Computed values

Crystal & Symmetry & Case & expt. & Method & Remark & Result \\
\hline
Cu₂USr₂S₅ & C2/m & under uniaxial strain of +3% in the [001] direction, other dimensions fixed & - & HSE06 & - & maximum atom-resolved spin moment 1.882 μ_B \\
CoCu2O3 & Cmmm & - & - & HSE06 & not the ground state; doubtful & maximum atom-resolved spin moment 2.698 μ_B \\
Ni₂PbBr₆ & P-31m & - & - & LDA & - & maximum atom-resolved spin moment 1.345 μ_B; G_VRH 7.61 GPa; modulus of elasticity (Hill average) 20.98 GPa; elastic stiffness constant C11 71.10 GPa; elastic stiffness constant C12 31.48 GPa; elastic stiffness constant C13 12.85 GPa \\
Mn₂Cd₂SSe₃ & P1 & - & - & AK13 & - & maximum atom-resolved spin moment 4.496 μ_B \\
MoCs₂OCl₅ & I4mm & - & - & HSE06 & - & maximum atom-resolved spin moment 0.895 μ_B \\
CuAs₂O₆ & P-1 & - & - & CAM-B3LYP & - & maximum atom-resolved spin moment 0.730 μ_B \\
VTiHf₂O₈ & Pmm2 & at 3 gigapascals & - & HSE06 & - & maximum atom-resolved spin moment 0.984 μ_B \\
V₂Cr₂SrO₈ & P1 & - & - & r2SCAN & - & maximum atom-resolved spin moment 3.010 μ_B \\
MoGd₂O₆ & I-42m & - & - & PBEsol+SOC & - & maximum atom-resolved spin moment 6.742 μ_B; largest single-atom μ_orb (magnitude) 0.017 μ_B \\
plutonium diselenide & P4/nmm & - & - & M06-SX & - & maximum atom-resolved spin moment 5.029 μ_B \\
CoRh₄Si₂ & R-3m & uud state & - & r²SCAN+SOC & - & maximum atom-resolved spin moment 1.907 μ_B; largest single-atom μ_orb (magnitude) 0.098 μ_B \\
CrVO₂ & R-3m & magnetic configuration: parallel & - & WC & - & maximum atom-resolved spin moment 1.987 μ_B \\
IrCs₄S₄ & C2/m & - & - & PBEsol+SOC & not the ground state & maximum atom-resolved spin moment 1.225 μ_B; largest single-atom μ_orb (magnitude) 0.305 μ_B \\
RuCoBr₆ & C2/m & - & - & HSE06 & - & maximum atom-resolved spin moment 1.548 μ_B \\
Y₂HoO₄I & P4/mmm & constrained to the HoBi₂O₄I lattice & - & HSE06 & - & maximum atom-resolved spin moment 3.933 μ_B \\
IrCa₃O₆ & Fm-3m & - & - & r2SCAN & doubtful: a missing or small moment may come from starting with too little spin, or none & maximum atom-resolved spin moment 0.001 μ_B \\
ZrCr2MnO8 & Cm & - & - & PBEsol & - & maximum atom-resolved spin moment 2.459 μ_B \\
V₂NbS₂Se₄ & P3m1 & moments aligned ferromagnetically & - & HSE03 & - & maximum atom-resolved spin moment 1.261 μ_B \\
CoFeBaP₂O₈ & R3 & - & - & OFR2 & - & maximum atom-resolved spin moment 3.723 μ_B \\
H₄MnP₃NS₆ & R3 & - & - & HSE06 & - & maximum atom-resolved spin moment 4.542 μ_B \\
K2BaMnV2O8 & P-3m1 & - & - & AM05+U & - & maximum atom-resolved spin moment 4.581 μ_B \\
BaFeSeO6 & C2 & spins parallel & - & PBE0 & - & maximum atom-resolved spin moment 1.903 μ_B \\
GaNiF₅ & Immm & - & - & PBEsol+SOC & - & maximum atom-resolved spin moment 1.710 μ_B; largest single-atom μ_orb (magnitude) 0.226 μ_B \\
UPtGa5 & P4/mmm & - & ordered moment 0.24 μB (for U, neutron diffraction) & MS0 & doubtful & maximum atom-resolved spin moment 0.697 μ_B \\